DFT results

Cr₂AgCu (No. 123); r²SCAN; volume 14.6 Å³/atom
BaPbAl₄S₈ (No. 89), biaxially strained by +3% in the (100) plane; PBEsol; calculated smallest direct gap 3.093 eV
Mg₂ZnGeO₄ (No. 12); r²SCAN; volume 10.4 Å³/atom
AuPF₆ (No. 15); PBEsol; energy relative to the Fm-3m structure -52.39 meV/atom
Ag₂HgSnSe₄ (No. 31), uniaxially strained by -1% along [001]; r²SCAN; lattice constant a 8.499 Å; lattice constant b 7.530 Å; lattice constant c 7.032 Å; density 6.279 g/cm³; mean distance to the nearest neighbour 2.588 Å; shortest distance from Hg to its first shell of neighbours 2.652 Å; vs experiment: Ag2HgSnSe4 (Pmn21): a = 8.461, b = 7.34, c = 6.99 Å (diffraction, on the paper's own axes); unstrained Ag2HgSnSe4 (orthorhombic, Pmn21): density = 6.523 g/cm³ (calculated from X-ray cell)
Cr₂RuPt (No. 47); SevenNet-0 (machine-learned potential); formation energy -0.10 eV/atom
ScH3 (R-3c), at 10 GPa; PBEsol; calculated band gap 0.00 eV
CrNi₆Sn (No. 123); PET-OMat-S (machine-learned potential); formation energy -0.08 eV/atom
CoAg₆Cu₅ (No. 71); r²SCAN; volume 14.5 Å³/atom
BaAl₂ZrO₆ (No. 121); r²SCAN; mean electron effective mass 1.85 m_e
MnCrF5 (C2/c); PBEsol; largest spin moment on one atom 4.504 μB
C₈H₂₆Al₂N₄ (No. 2), biaxially strained by -1% in the (001) plane; r2SCAN+D3(BJ); hole mass (harmonic mean over directions) 2.878 m_e; energy relative to the unstrained cell 0.073 meV/atom; mean in-plane stress, positive in tension -0.250 GPa
Mn3Si (P63/mmc); HSE06 (remark: not the ground state); net magnetic moment 2.38 μB/atom
Sr₂Mg₂ZnGa₃Si₄ (No. 8); PET-OMat-S (machine-learned potential); lowest optical phonon at the zone centre (negative if imaginary) 71.70 cm⁻¹
C₁₀H₁₀Ru (No. 62), sheared by +1.5% between the [100] and [001] axes; HSE06+D3; mean distance to the nearest neighbour 1.131 Å; shortest distance from Ru to its first shell of neighbours 2.170 Å; longest distance from Ru to its first shell of neighbours 2.178 Å
PdCu₂Sn₄ (No. 166); r²SCAN; formation energy -0.10 eV/atom